Computed values

1. RbCdGaBr6 (rubidium cadmium gallium bromide) (No. 149), at the lattice parameters of RbCdInBr6: r²SCAN calculated Eg^dir 2.917 eV
2. BaMg2O3 (barium magnesium oxide) (No. 71): GGA-PBEsol mean atomic volume 13.1 Å³/atom
3. intermetallic NbIrCo2 (No. 123): r²SCAN density of states N(E) averaged over approximately EF ± 0.2 eV 0.637 states/eV per atom, Fermi velocity averaged over the Fermi surface 3.615 10⁵ m/s, polarization-averaged intraband plasma energy 4.651 eV, free-carrier plasma energy in the ab plane 4.484 eV, unscreened plasma frequency along c 4.966 eV, directionally averaged resistivity–mean free path product 10.96 10⁻¹⁶ Ω m²
4. MgNaN (Ama2): GGA-PBEsol lowest ω_opt(Γ) (< 0 if imaginary) -114.9 cm-1
5. Lu3As2S (No. 164): GGA-PBEsol bulk modulus K 92 GPa
6. RbPtO6I (No. 149), (11-20)-plane biaxial strain: +1.6%: GGA-PBEsol strain energy 2.381 meV/atom, average of the two in-plane principal stresses (tension taken as positive) 1.423 GPa
7. intermetallic MnIn (No. 191): HSE mean atomic volume 22.7 Å³/atom
8. intermetallic LaY2Ga (No. 123): r²SCAN mass density 5.500 g/cc, nearest-neighbor distance averaged over all atoms 3.212 angstrom, lattice parameter a 3.562 angstrom, c-axis lattice parameter 9.196 angstrom, ⟨d⟩ from the Ga site to its 12 NNs 3.250 angstrom
9. SnSi7 (tin silicide) (No. 115), (001)-plane biaxial strain: -0.5%: TASK calculated electronic band gap 0.70 eV
10. In3Al2NAs4 (No. 44): rMS-RPBEl (remark: doubtful: it includes the strain energy of another functional's geometry) E_form -0.28 eV per atom
11. ZnSiN2 (R3m): BLYP+D3(BJ) lowest ω_opt(Γ) (< 0 if imaginary) 171.7 cm-1
12. NaGeCl3 (No. 161): r²SCAN+D3(BJ)-ATM ε(0) 5.2
13. ZrAlSe (zirconium aluminum selenide) (No. 129), at the lattice parameters of ZrGaSe: GGA-PBEsol density of states N(E) averaged over approximately EF ± 0.2 eV 0.497 states/eV per atom
14. intermetallic TiNbNi8Ga2 (No. 2): GGA-PBEsol bulk modulus K 201 GPa
15. Na3BaCa2P2Sb (Amm2): MACE-MPA-0 (machine-learned potential) G_Hill 24.24 GPa, E_VRH 60.20 GPa, highest Γ-point phonon frequency of the simulation cell 233.8 cm-1, mixing energy relative to Na3Ba3P2Sb and Na3Ca3P2Sb in the P-62m structure 7.094 meV/atom, Poisson's ratio (Voigt–Reuss–Hill average) 0.242, longitudinal sound velocity vl (polycrystalline) 4.686 km s⁻¹
16. HfO2 (hafnium oxide) (No. 137), (001)-plane biaxial strain: -3.6%: GGA-PBEsol mean atomic volume 10.2 Å³/atom; vs experimental value: unstrained HfO2 (P21/c): volume = 11.53 Å³/atom (diffraction)
17. intermetallic BaCa3Pd (No. 107): PET-OMat-S (machine-learned potential) mean atomic volume 40.1 Å³/atom
18. MgZnO2 (magnesium zinc oxide) (No. 123), [110] axis strained uniaxially by +0.5%: rigid-ion Morse (force field) strain energy 0.172 meV/atom, uniaxial tensile stress (negative in compression) 1.176 GPa
19. La2AsSe (No. 123): HSE (remark: doubtful: it includes the strain energy of another functional's geometry) E_form -2.08 eV per atom
20. Sc4BiAs2Te (No. 65): PET-MAD-S 1.6 (machine-learned potential) E_form -1.28 eV per atom
21. GaAlPSb (Pmm2): PET-OMAD-S (machine-learned potential) Debye temperature from elastic constants 322.4 K
22. intermetallic ScCu5 (No. 191): r²SCAN 300 K lattice-scattering resistivity in the basal plane 18.55 μΩ cm, c-axis ρe-ph at 300 K 7.781 μΩ cm, λ 0.361, electronic mean free path ℓ at 300 K 7.821 nm
23. MgZn2S2Te (No. 44), [100] axis strained by -2.4%, remaining dimensions unchanged: DD-r²SCANH calculated electronic band gap 2.43 eV
24. CdPbN2 (cadmium lead nitride) (No. 122): HSE mean atomic volume 16.8 Å³/atom